Computed values

Cd3Zn2Te5 (Cm)
functional: SCAN
theoretical largest spacing between adjacent energy levels near the Fermi level: 1.062 eV
theoretical E_gap (HOMO-LUMO): 1.062 eV
experiment: Zn0.40Cd0.60Te (alloy, F-43m): band gap = 1.84 eV (film, 4.5 K, exciton photoluminescence plus binding energy)

triclinic CaGe2O5, Hf_Ca, on 1 of 4 sublattice sites
functional: vdW-DF-C09
theoretical largest spacing between adjacent energy levels near the Fermi level: 1.786 eV
theoretical E_gap (HOMO-LUMO): 1.786 eV

CdAl4Sb4S (R3m), Se substituting for Sb (site 3 of 4), 1 in 16
functional: hybrid DFT (HSE06)
remark: doubtful
theoretical largest spacing between adjacent energy levels near the Fermi level: 0.905 eV
total spin magnetic moment of the cell: 0.000 μ_B
largest on-site spin moment: 0.000 μ_B

zinc-blende CdTe (F-43m), Nb substituting for Cd, 12.5% Nb
functional: DFT (PBEsol)
theoretical largest spacing between adjacent energy levels near the Fermi level: 0.600 eV
theoretical E_gap (HOMO-LUMO): 0.000 eV
experiment: undoped CdTe (cubic, F-43m): band gap = 1.44 eV (direct)

chalcopyrite copper gallium telluride, Cd_Ga, on 1 of 10 sublattice sites
functional: hybrid DFT (HSE06)
theoretical largest spacing between adjacent energy levels near the Fermi level: 1.265 eV
theoretical E_gap (HOMO-LUMO): 0.000 eV
experiment: undoped CuGaTe2 (chalcopyrite, I-42d): band gap = 1.23 eV

tetragonal TiAg2MgS4 (I-4), As_S, on 1 of 16 sublattice sites
functional: DFT (LDA)
theoretical largest spacing between adjacent energy levels near the Fermi level: 0.789 eV
theoretical E_gap (HOMO-LUMO): 0.044 eV

rhombohedral ZnMgSeTe (R3m), neutral Se_Te, supercell size: 28 atoms
functional: evGW0@r2SCAN
theoretical largest spacing between adjacent energy levels near the Fermi level: 1.965 eV
theoretical E_gap (HOMO-LUMO): 1.965 eV

rhombohedral SnSb2Te4 (R-3m), Y_Sb, 12.5% Y doping
functional: PBE0+SOC
theoretical largest spacing between adjacent energy levels near the Fermi level: 1.046 eV
theoretical E_gap (HOMO-LUMO): 1.046 eV

tetragonal Al2CdTe4 (P-42m)
functional: vdW-DF3-opt1
theoretical largest spacing between adjacent energy levels near the Fermi level: 1.487 eV
theoretical E_gap (HOMO-LUMO): 1.487 eV

trigonal ZrHf3S5Se3 (P3m1)
functional: r2SCAN+D3(BJ)
theoretical largest spacing between adjacent energy levels near the Fermi level: 0.468 eV
theoretical E_gap (HOMO-LUMO): 0.468 eV

rhombohedral Pb7S6Se (R-3), neutral Se_S, supercell size: 28 atoms
functional: r2SCAN0
theoretical largest spacing between adjacent energy levels near the Fermi level: 1.905 eV
theoretical E_gap (HOMO-LUMO): 1.905 eV

rhombohedral Ta2BaAs2O11 (R-3m), Ge_As, 25% Ge doping
functional: DFT (PBEsol)
theoretical largest spacing between adjacent energy levels near the Fermi level: 2.461 eV
theoretical E_gap (HOMO-LUMO): 0.000 eV

MgCd3S3Te (Cm), neutral S vacancy (site 4 of 6), 32-atom cell
functional: hybrid DFT (HSE06)
theoretical largest spacing between adjacent energy levels near the Fermi level: 1.677 eV
theoretical E_gap (HOMO-LUMO): 1.677 eV

βII-lithium manganese silicate, Bi_Mn, on 1 of 4 sublattice sites
functional: vdW-DF-cx
theoretical largest spacing between adjacent energy levels near the Fermi level: 1.300 eV
theoretical E_gap (HOMO-LUMO): 0.556 eV

triclinic SnGe2Si7 (P1)
functional: hybrid DFT (HSE06)
remark: doubtful
theoretical largest spacing between adjacent energy levels near the Fermi level: 1.010 eV
theoretical E_gap (HOMO-LUMO): 1.010 eV

rhombohedral perovskite lanthanum aluminate
functional: r2SCAN-L
theoretical largest spacing between adjacent energy levels near the Fermi level: 4.016 eV
theoretical E_gap (HOMO-LUMO): 4.016 eV
experiment: band gap = 5.5 eV (rhombohedral perovskite, single crystal, 300 K, VUV optical absorption)